First-principles data

Calculations on Ti5Cu3Ga2 (space group P3m1, no. 156) with PET-OMat-S (machine-learned potential) (remark: without LO-TO splitting) yield a highest zone-center phonon of 247 cm⁻¹.
Calculations on Heusler Co2FeGe with HSE yield a magnetic moment of 1.50 μB per atom. Measurements on Co2FeGe (Fm-3m) find a net moment of 1.44 μB/atom.